Computed values

crystal  symmetry  system  method  remark  calculated band gap [eV]  experiment
CaYCu2Ga4  Amm2  (110) surface, 8.9 Å film  DFT (LDA)  -  0.00  -
(10-10)-oriented ordered Ta₀.₅Nb₀.₅N surface  P-62m  t_film = 5.9 Å  hybrid DFT (HSE06)  -  0.00  -
Sr3V2O8  C2  (100) surface, 13.1 Å film  hybrid DFT (HSE06)  -  4.71  bulk Sr3V2O8 (R-3m): band gap 3.45 eV (powder, 295 K, UV-visible diffuse reflectance)
(11-20)-oriented V₄ZnGeC₂ surface  P-6m2  t_film = 7.3 Å  MVS  -  0.00  -
(100)-oriented CuInTe₂ surface  Pmn2₁  t_film = 4.4 Å  HISS+SOC  -  1.68  bulk CuInTe2 (I-42d): band gap 0.96 eV
(010)-oriented TaWSi surface  Ima2  t_film = 6.0 Å  DFT-PBEsol  -  0.00  -
(100)-oriented SrAg₂SbAs surface  P4/nmm  t_film = 6.9 Å  r2SCAN+SOC  -  0.00  -
(100)-oriented CuIn₂AsS₂ surface  I-4m2  t_film = 4.1 Å  rev-vdW-DF2  -  0.79  -
AgZnInSe₃  Cm  -  DFT-PBEsol  -  0.00  -
(11-20)-oriented MgZn₂O₃ surface  P-3m1  t_film = 4.5 Å  r2SCAN+D3(BJ)  -  0.20  MgZn2O3 (alloy, P63mc): band gap 3.99 eV (film, optical transmission)
(010)-oriented Ge₂Sb₂SeTe₄ surface  Cm  t_film = 8.9 Å  hybrid DFT (HSE06)  -  0.48  Ge2Sb2SeTe4 (alloy, R-3m): band gap 0.59 eV (film, FTIR reflectance and ellipsometry)
Sc₄C₂F  R-3m  -  HISS  -  0.00  -
(010)-oriented CoAl₂Si₂ surface  C2/m  t_film = 5.5 Å  HISS  -  0.00  -
(100)-oriented RbBi₂Br₇ surface  P-1  t_film = 14.7 Å  HISS  -  3.53  -
Ti₃Ru₄Al  -  (100) slab, around 9 Å thick, {110} surface in the parent cubic setting, substitutional Ga on the outermost Al sites  DFT (r2SCAN)  -  0.00  -
(11-20)-oriented TiTaW surface  P3m1  t_film = 9.0 Å  hybrid DFT (HSE06)  -  0.00  -
V₃CrRh₂₀  Fmm2  -  hybrid DFT (HSE06)  -  0.00  -
RbTlS  P3m1  -  TASK  -  3.02  -
Ge₂Te₃  R-3m  -  rev-vdW-DF2  -  0.00  -
Ca2SnTe3  Immm  (100) surface, 8.9 Å film  hybrid DFT (HSE06)  -  1.27  -
Pb₃CdSnS₅  R3m  -  hybrid DFT (HSE06)  -  0.80  -
HfTiInN  P-3m1  -  optB88-vdW  -  0.00  -
(010)-oriented Ta₃Mo₂Rh surface  Cmmm  t_film = 20.1 Å  hybrid DFT (HSE06)  -  0.00  -
(11-20)-oriented PdCo₂NiGe₂ surface  P3m1  t_film = 4.0 Å  HISS  -  0.00  -
SrTiO₃  R-3  -  hybrid DFT (HSE06)  -  5.43  SrTiO3 (perovskite): band gap 3.2 eV (indirect, approximate)
(100)-oriented Nb₄W₅ surface  I4/mmm  t_film = 4.8 Å  HISS  -  0.00  -
(11-20)-oriented TlTaF₆ surface  R-3m  t_film = 3.9 Å  hybrid DFT (HSE06)  -  6.55  -
Zn₄Sn₃GeN₈  P1  -  DFT (r2SCAN)  -  0.87  -
Pt₃TeS₅  Cm  -  HSE06+D3(BJ)  doubtful  0.25  -
(010)-oriented Cs₂TlSb surface  Imm2  t_film = 9.4 Å  PBEsol+D3(BJ)  doubtful: the gap is so narrow that the bands may be crossed or inverted  0.13  -
(11-20)-oriented SrTiSn₃ surface  P6₃/mmc  t_film = 13.8 Å  hybrid DFT (HSE06)  -  0.00  -
(001)-oriented VCr₂ surface  I4/mmm  t_film = 8.6 Å  PBEsol+DMFT  -  0.00  -